Calculated properties

According to DFT-PBEsol, the (0001) face of α-quartz silicon(IV) oxide (thickness t = 7.3 Å) has a specific surface energy of 2.37 J/m^2. As measured, SiO2 (quartz, P3121) has a mean surface energy of 0.78 J/m² (powder). According to DFT-PBE, Si incorporated on the As sublattice in InGaAsSb (P3m1) (1 of 9 replaced) (remark: doubtful: it includes the strain energy of another functional's geometry) has a ΔE_sub of 0.72 eV. According to PET-MAD-S 1.6 (machine-learned potential), ε-diindium trisulfide has a cell volume per atom of 22.2 Å^3/atom. When it is measured, the volume is 21.83 Å³/atom (diffraction). At the SevenNet-l3i5 (machine-learned potential) level, the (101̄0) face of CuZn (R3̄m) (thickness t = 6.0 Å) shows a specific surface energy of 1.07 J/m^2. According to DFT (LDA), Si incorporated on the Ga sublattice in GaAl₃PAs₃ (R3m) (1 of 4 replaced) (remark: doubtful) has a cell spin magnetic moment of 0.000 μ_B and a maximum local spin moment of 0.000 μ_B. At the DFT (r2SCAN) level, a 2D form of GeSe (germanium(II) selenide) shows an IP of 4.66 eV. According to PW91, the (110) surface of TiNbRu2 (P4/mmm) (8.6 Å film) (remark: doubtful) has a DOS within ~0.2 eV of E_F of 0.766 states/eV per atom. According to PBE+D3(BJ), TiSnS₂Se₂ (P2/m) has an a of 5.690 Å, a lattice parameter b of 3.573 Å, a c of 6.452 Å, a mass density of 4.922 g/cm3, a mean nearest-neighbour (NN) spacing of 2.526 Å and a conventional unit-cell parameter β of 91.78 deg. According to DFT-PBEsol, Au₂Ag₇In₃ (Amm2) has a formation energy per atom of 0.00 eV per atom. According to DFT-PBEsol, the (010) surface of TaWGe2Si2 (Amm2) (4.6 Å film) has a mean nearest-neighbour (NN) spacing of 2.574 Å, a slab thickness between the outermost nuclei of 3.080 Å and a shortest nearest-neighbor distance of 2.522 Å. According to HSE06@PBE, Nb incorporated on the Hf sublattice (site 1 of 2) in Hf₂GeSiO₈ (I4̄) (1 of 4 replaced) has a calculated largest eigenvalue gap in the neighborhood of the Fermi level of 3.377 eV, a calculated gap between the highest occupied and lowest unoccupied levels of 2.564 eV and a maximum local spin moment of 0.739 μ_B. According to LAK, V substituting for Hf in Hf2N2S (P-3m1) (1 in 12) has a calculated largest eigenvalue gap in the neighborhood of the Fermi level of 0.446 eV and a calculated gap between the highest occupied and lowest unoccupied levels of 0.000 eV. At the optB88-vdW level, WSnTe₂Se₂ (P1̄) (remark: doubtful: the cell and its end members may not have kept one structure) shows an energy of mixing ΔE_mix (reference states: WSnTe₄ and WSnSe₄, both in space group Imma) of -9.763 meV/atom. According to DFT-PBE, HfTiSiGe (Pm) (remark: doubtful: it includes the strain energy of another functional's geometry) has a formation energy per atom of -0.70 eV per atom. According to rev-vdW-DF2, a 2D form of 3R-niobium(IV) sulfide (3-layer slab) has a DOS within ~0.2 eV of E_F of 0.848 states/eV per atom. According to DFT-PBEsol, YScNb₂O₈ (P2) has a mass density of 5.352 g/cm3, a mean nearest-neighbour (NN) spacing of 1.951 Å, an a of 5.006 Å, a c of 5.152 Å, a conventional unit-cell parameter β of 95.17 deg and a mean separation ⟨d⟩ between niobium and its 6 closest neighbors of 2.013 Å.